First-principles data

Compound	Space group	experiment	Functional	Result
BC<sub>6</sub>	R-3	-	r2SCAN	bulk modulus 377 GPa
Pb<sub>3</sub>Rb	P6<sub>3</sub>/mmc	-	r2SCAN	density 7.62 g/cm³; energy above competing phases 39 meV/atom; cohesive energy 2.49 eV/atom; states at Fermi level 0.42 per eV per atom
PbTlBa	P3m1	-	r2SCAN	volume 37.3 Å³ per atom
Sn<sub>3</sub>Rh<sub>2</sub>CoGd<sub>3</sub>	P-62m	-	r2SCAN	bulk modulus 108 GPa
Sr2Ni2O5	Amm2	-	r2SCAN+U	largest atomic moment 0.69 μB; magnetisation 0.00 T; lead of parallel spins over the best other order -57 meV per magnetic atom
Cs<sub>2</sub>GeI<sub>2</sub>Br<sub>4</sub>	Cmmm	-	HSEsol	calculated band gap 1.05 eV
SnCrCuS<sub>4</sub>	Imma	-	PBE	largest atomic moment 2.60 μB; magnetisation 0.00 T; lead of parallel spins over the best other order -37 meV per magnetic atom
PbSiF<sub>6</sub>	R-3m	-	r2SCAN	density 6.01 g/cm³; energy above competing phases -54 meV/atom; cohesive energy 4.75 eV/atom
Al2Si3O8(OH)2	P1	-	r2SCAN+D4	magnetic moment 0.00 μB per atom
AlSiO<sub>6</sub>P	P1	-	r2SCAN	density 2.62 g/cm³; cohesive energy 6.05 eV/atom
RbGeI<sub>3</sub>	Pna2<sub>1</sub>	-	r2SCAN+rVV10	density 4.40 g/cm³; energy above competing phases 9 meV/atom; cohesive energy 2.73 eV/atom
rocksalt ZrN	-	bulk modulus = 216 GPa (single crystal, from measured single-crystal elastic constants)	PBE	bulk modulus 251 GPa
Cr<sub>2</sub>GeS<sub>4</sub>	P2/m	-	r2SCAN+rVV10	calculated band gap 0.00 eV
CsCu2F7	P2/c	-	r2SCAN	calculated band gap 1.55 eV
Ir<sub>3</sub>Se<sub>2</sub>Br<sub>5</sub>	P3	-	r2SCAN+D4	calculated band gap 1.13 eV
MnRh2H3	Cmmm	-	r2SCAN	largest atomic moment 3.55 μB; magnetisation 0.00 T; size of the spin polarisation at Fermi level 0.0 %; lead of parallel spins over the best other order -69 meV per magnetic atom
SnMgLa<sub>2</sub>O<sub>6</sub>	P2<sub>1</sub>/c	-	an optimally tuned hybrid with spin-orbit coupling	calculated band gap 6.44 eV
CoBa<sub>2</sub>SbO<sub>6</sub>	C2/c	-	PBEsol	largest atomic moment 2.56 μB; magnetisation 0.00 T; size of the spin polarisation at Fermi level 0.0 %; lead of parallel spins over the best other order -82 meV per magnetic atom
Bi2Ge2Te5	P3m1	-	r2SCAN+D4	calculated band gap 0.36 eV
BaFe2S3	Cmcm	-	r2SCAN+rVV10	density 4.37 g/cm³; cohesive energy 4.79 eV/atom
HfK<sub>2</sub>Cl<sub>6</sub>	Fm-3m	-	DD-r2SCANH with spin-orbit coupling	excess of the least direct gap over the band gap by DD-r2SCANH 0.00 eV
Ti<sub>3</sub>SbH	Pm-3m	-	PBEsol	density 6.39 g/cm³; states at Fermi level 1.04 per eV per atom
BiCaNa	F-43m	-	HSE06	calculated least direct gap 1.62 eV
(C<sub>4</sub>H<sub>4</sub>N<sub>2</sub>)(I<sub>2</sub>)	C2/m	-	r2SCAN+D4	formation energy 0.09 eV per atom